{"compound": "Th2NBiO", "space_group": "I-4m2", "system": "C substituting for N, 1 in 5", "method": "HSE", "computed widest gap in the density of states around E_F [eV]": 0.812, "computed occupied-unoccupied gap [eV]": 0.000}
{"compound": "monoclinic Ra3Mg2Sb4", "space_group": "C2/m", "system": "Bi replacing Sb (BiSb) (3-fold site), 1 in 16", "method": "r²SCAN0", "remark": "doubtful", "computed widest gap in the density of states around E_F [eV]": 0.816, "computed occupied-unoccupied gap [eV]": 0.816}
{"compound": "cubic TiRuFeGe", "space_group": "F-43m", "method": "HSE", "computed widest gap in the density of states around E_F [eV]": 1.343, "computed occupied-unoccupied gap [eV]": 1.343}
{"compound": "stannite-type Cu2CdSiTe4", "system": "Hg replacing Cu (HgCu), 1 in 8", "method": "HSE", "computed widest gap in the density of states around E_F [eV]": 1.020, "computed occupied-unoccupied gap [eV]": 0.000}
{"compound": "triclinic Li3IrO4", "space_group": "P-1", "system": "neutral O monovacancy (VO) (next to 1 Ir and 5 Li), 32-atom cell", "method": "HSE", "computed widest gap in the density of states around E_F [eV]": 0.635, "computed occupied-unoccupied gap [eV]": 0.000}
{"compound": "ZrSSe", "space_group": "P3m1", "system": "As substituting for Se (site 5 of 5), 1 in 15", "method": "HSE06+D3(BJ)", "remark": "doubtful", "computed widest gap in the density of states around E_F [eV]": 0.457, "experimental value": "undoped ZrSSe (alloy, P-3m1): band gap = 1.32 eV (optical absorption)"}
{"compound": "rhombohedral In4Al3P7", "space_group": "R3m", "method": "HSE12s", "computed widest gap in the density of states around E_F [eV]": 1.752, "computed occupied-unoccupied gap [eV]": 1.752}
{"compound": "trigonal HgZn2S2Se", "space_group": "P3m1", "system": "Tl replacing Hg (TlHg), 1 in 4", "method": "HSE", "remark": "doubtful: the moment doesn't fit the electron count, so bands are partly filled on this k-mesh", "computed widest gap in the density of states around E_F [eV]": 0.605, "computed occupied-unoccupied gap [eV]": 0.000, "total magnetic moment per cell [μB]": 0.749, "largest atomic spin magnetic moment [μB]": 0.189}
{"compound": "MgCu2SiS4", "space_group": "Pmn21", "system": "Mn substituting for Cu, 1 in 8", "method": "DD-PBE0", "computed widest gap in the density of states around E_F [eV]": 1.854, "computed occupied-unoccupied gap [eV]": 0.879, "total magnetic moment per cell [μB]": 4, "largest atomic spin magnetic moment [μB]": 3.669, "experimental value": "undoped MgCu2SiS4 (orthorhombic, Pmn21): band gap = 3.2 eV"}
{"compound": "cubic Cs2SeCl6 (cesium hexachloroselenate(IV))", "space_group": "Fm-3m", "system": "neutral Se monovacancy (VSe), 36-atom cell", "method": "r²SCAN+D3(BJ)-ATM", "computed widest gap in the density of states around E_F [eV]": 0.893, "computed occupied-unoccupied gap [eV]": 0.893}
{"compound": "Mg3Cd2Zn2O7", "space_group": "Cm", "system": "neutral Mg vacancy (site 1 of 3), 42-atom cell", "method": "DD-PBE0", "computed widest gap in the density of states around E_F [eV]": 1.610, "computed occupied-unoccupied gap [eV]": 0.854, "total magnetic moment per cell [μB]": 2, "largest atomic spin magnetic moment [μB]": 0.659}
{"compound": "B-Nb2O5", "space_group": "C2/c", "method": "HSE", "computed widest gap in the density of states around E_F [eV]": 4.069, "computed occupied-unoccupied gap [eV]": 4.069, "experimental value": "Nb2O5 (phase not stated): band gap = 3.4 eV (approximate)"}